{"formula": "Ru2Si5", "sg": "#123", "xc": "PBE", "density [g/cm³]": 5.365, "mean distance to the nearest neighbour [Å]": 2.384, "lattice constant a [Å]": 2.846, "lattice constant c [Å]": 26.19, "mean distance from the Ru site to its first shell of neighbours [Å]": 2.572}
{"formula": "ordered In0.5Al0.5N", "sg": "#122", "xc": "LDA", "remark": "doubtful: it includes the strain energy of another functional's geometry", "energy of formation [eV per atom]": -0.95}
{"formula": "NiCu4", "sg": "#12", "case": "-1.5% biaxial strain in the (001) plane", "xc": "PBE", "volume [Å³ per atom]": 11.6}
{"formula": "ZrSiO4", "sg": "#216", "xc": "GLLB-SC", "calculated band gap [eV]": 9.14, "experiment": "ZrSiO4 (body-centred tetragonal, I41/amd): band gap = 6.5 eV (approximate)"}
{"formula": "TiWS3Se", "sg": "#156", "case": "+0.75% biaxial strain in the (0001) plane", "xc": "GFN1-xTB (tight binding)", "volume [Å³ per atom]": 17.5}
{"formula": "PbSnSTe", "sg": "#25", "case": "+1% biaxial strain in the (001) plane", "xc": "PBE", "calculated band gap [eV]": 0.00}
{"formula": "TlGaSSe", "case": "sheet", "xc": "PBEsol+D3(BJ)", "remark": "doubtful", "ionization potential [eV]": 5.64}
{"formula": "NiFe", "sg": "#12", "case": "+3% uniaxial strain along [010]", "xc": "PBE", "calculated band gap [eV]": 0.00}
{"formula": "cubic BaZrO3", "sg": "#221", "case": "started as Amm2", "xc": "GW (G0W0@PBE)", "calculated band gap [eV]": 4.61, "experiment": "band gap = 4.93 eV (powder, diffuse reflectance)"}
{"formula": "ordered Mg0.5Zn0.5O", "sg": "#156", "xc": "PBE", "calculated smallest direct gap [eV]": 1.822, "experiment": "Mg0.5Zn0.5O (alloy, P63mc): band gap = 4.5 eV (film)"}
{"formula": "In2BP2As", "sg": "Imm2", "xc": "PBEsol", "remark": "without LO-TO splitting", "top optical phonon [cm⁻¹]": 698}
{"formula": "TaSbO5", "sg": "#107", "case": "at 20 GPa", "xc": "optB86b-vdW", "mean electron mass [electron masses]": 0.98}
{"formula": "Na2GeO3", "sg": "#36", "xc": "r2SCAN", "lattice constant a [Å]": 10.86, "lattice constant b [Å]": 6.208, "lattice constant c [Å]": 4.879, "density [g/cm³]": 3.365, "mean distance to the nearest neighbour [Å]": 1.924, "shortest distance from Ge to its first shell of neighbours [Å]": 1.725, "experiment": "a = 10.85, b = 6.21, c = 4.91 Å (diffraction, on the paper's own axes), density = 3.31 g/cm³ (295 K)"}
{"formula": "ordered Cd0.8Hg0.2Te", "sg": "#44", "xc": "PBEsol", "mean electron mass [electron masses]": 0.03}
{"formula": "C15 ScAl2", "xc": "PBE", "volume [Å³ per atom]": 18.2}
{"formula": "Ba2LaCu2TlO7", "sg": "#25", "case": "+0.5% uniaxial strain along [001]", "xc": "r2SCAN", "volume [Å³ per atom]": 15.0}